Calculated properties

Crystal  Space group  Case  Functional  Remark  Result  experiment
Sn4SSeTe2  R3m  +3.6% biaxial strain in the (11-20) plane  LDA  doubtful: the gap is so narrow that the bands may be crossed or inverted  computed smallest direct gap 0.311 eV  -
LaTaO4  Cmc21  -3.6% biaxial strain in the (010) plane, other dimensions held  HSE06  -  computed smallest direct gap 5.022 eV  -
Sc2InGaN4  P4mm  -  evGW0@r2SCAN  -  computed smallest direct gap 1.792 eV  -
Ti₄Pt₄Ge₃Si  Pmm2, no. 25  -  LC-ωPBE  -  computed smallest direct gap 5.868 eV  -
Cd₆Be₂Se₅Te₃  P3m1, no. 156  -  r2SCAN0  -  computed smallest direct gap 1.874 eV  -
LaSbO4  I41/a  -  HSE06  -  computed smallest direct gap 4.586 eV  -
NaSr₂O₆I  R3̄, no. 148  -  HSE06  -  computed smallest direct gap 4.819 eV  -
Ca₂SSe  P4/mmm, no. 123  ε_biax = +1.5% in the (001) plane  HSE06  -  computed smallest direct gap 3.262 eV  -
kesterite-type Cu₂ZnSnS₄  -  -1.5% axial strain in the [001] direction  GLLB-SC  -  computed smallest direct gap 1.170 eV  -
YTaO₄  P4/nbm, no. 125  -  EV93  -  computed smallest direct gap 4.530 eV  YTaO4 (C2/c): band gap = 5.0 eV (transmittance)
TiSn₃S₆Se₂  C2/m, no. 12  lattice fixed to that of HfSn₃S₆Se₂  evGW0@r2SCAN  -  computed smallest direct gap 1.283 eV  -
Li2TlAs  Fm-3m  -  mTASK  -  computed smallest direct gap 0.642 eV  -
Sn₄SSe₇  P3m1, no. 156  -  BEEF-vdW  -  computed smallest direct gap 0.911 eV  -
Zn2CdHgS3Se  Amm2  +2.25% biaxial strain in the (100) plane  HSE06  -  computed smallest direct gap 1.323 eV; energy relative to the unstrained cell 8.207 meV/atom; mean in-plane stress, positive in tension 2.464 GPa  -
InB₃N₄  P4̄3m, no. 215  -  r2SCAN  -  computed smallest direct gap 3.895 eV  -
rock-salt PbSe  Fm3̄m, no. 225  sheared by +6.75% between the [110] and [001] axes  r2SCAN+rVV10  doubtful: the gap is so narrow that the bands may be crossed or inverted  computed smallest direct gap 0.497 eV  unstrained PbSe (rocksalt, Fm-3m): smallest direct gap = 0.29 eV (300 K)